* zincblende Si0.5Ge0.5 (F-43m), +3.6% uniaxial strain along [001]: GFN1-xTB (tight binding) calculated energy band gap 0.23 eV; vs expt.: Si0.5Ge0.5 (alloy, amorphous): optical gap 1.45 eV (film, hydrogenated a-Si,Ge:H, about 50 at.% Ge, glow discharge, Tauc plot)
* MgZrTiO5 (Cmc21), at 4 GPa: HISS calculated energy band gap 5.88 eV
* V2CAl (R-3m), on the lattice of V2CSn: r²SCAN calculated energy band gap 0.00 eV; vs expt.: unstrained V2CAl (MAX phase): band gap 0 eV (metallic, no gap)
* BaPtGa (P4/nmm): PBEsol+SOC calculated energy band gap 0.00 eV
* Ti3TaC2As2 (P3m1): rSCAN calculated energy band gap 0.00 eV
* VTiSiC3 (P3m1), +3.6% shear strain between [11-20] and [1-100]: HSE calculated energy band gap 0.00 eV
* ordered GeS0.4Se0.4Te0.2 (R3m): LDA calculated energy band gap 0.31 eV
* MgAs2 (I4122), on the lattice of CdAs2: HSE calculated energy band gap 1.42 eV
* CaRhGeSi2 (I4mm): LDA+SOC calculated energy band gap 0.00 eV
* AcLuTe3 (Cmcm): HSE calculated energy band gap 0.77 eV
* MgZn3O4 (I-42m), +0.5% uniaxial strain along [100]: GW (G₀W₀@HSE06) calculated energy band gap 3.80 eV; vs expt.: MgZn3O4 (alloy, P63mc): band gap 3.83 eV (film, optical absorption)
* ZrGeO4 (Cmmm), -1.5% uniaxial strain along [100]: mBJ calculated energy band gap 2.95 eV
* ordered Ga0.5Al0.5N (R3m), -1% biaxial strain in the (10-10) plane: HSE calculated energy band gap 3.98 eV
* ScNbO4 (P21/c): r²SCAN calculated energy band gap 2.51 eV; vs expt.: ScNbO4 (monoclinic wolframite-type, P2/c): band gap 4.8 eV (powder, UV-vis diffuse reflectance)
* ordered BaAl1.5In0.5Se2Te2 (Pm): HSE calculated energy band gap 2.62 eV
* As2SSe2 (R-3m): r²SCAN calculated energy band gap 0.71 eV; vs expt.: As2SSe2 (amorphous): optical gap 1.94 eV
* ordered Hf0.5Zr0.5S2 (P-3m1), +0.75% biaxial strain in the (0001) plane: r2SCAN+D3(BJ) calculated energy band gap 1.23 eV
* delta′-NbN (P63/mmc), -0.75% uniaxial strain along [1-100]: HISS calculated energy band gap 0.00 eV; vs expt.: unstrained NbN (δ, cubic, Fm-3m): band gap 0 eV (a metal, no gap)
* ordered AuIn0.5Al0.5SSe (C2), -3% biaxial strain in the (010) plane: HSE calculated energy band gap 2.65 eV
* AgInCl4 (I-4), at 3 GPa: r2SCAN+D3(BJ)+SOC calculated energy band gap 2.68 eV
* Hf2Mo3Pt (R-3m): HSE calculated energy band gap 0.00 eV
* rocksaline MgMoN2, +1.6% biaxial strain in the (11-20) plane: SCAN calculated energy band gap 0.91 eV
* CoGa2Se4 (I-42m): HSE calculated energy band gap 2.32 eV
* NaHgSbS4 (I-4), on the lattice of NaHgPS4: mTASK calculated energy band gap 2.93 eV
* MgBe2SeS2 (Cc): GGA-PBEsol calculated energy band gap 2.66 eV
* TaAl3 (P63/mmc): HSE calculated energy band gap 0.00 eV; vs expt.: TaAl3 (I4/mmm): band gap 0 eV (metallic, no gap)
* Ba3SrPt2I2 (Pm): OFR2 calculated energy band gap 0.00 eV
* Sb3AlP3As (Amm2): HLE17 calculated energy band gap 0.00 eV
* CsKAgSb (P21/m), -3.6% biaxial strain in the (001) plane, other dimensions held: HSE calculated energy band gap 1.59 eV
* Zn2SiO4 (Fd-3m): HSEsol+SOC calculated energy band gap 4.68 eV; vs expt.: Zn2SiO4 (willemite, R-3): band gap 5.4 eV
* CdPb4SSe4 (I-4m2), on the lattice of CdHg4SSe4: HISS calculated energy band gap 0.19 eV
* Sr2YAgSe4 (P2/m), at 4 GPa: evGW0@r2SCAN calculated energy band gap 1.84 eV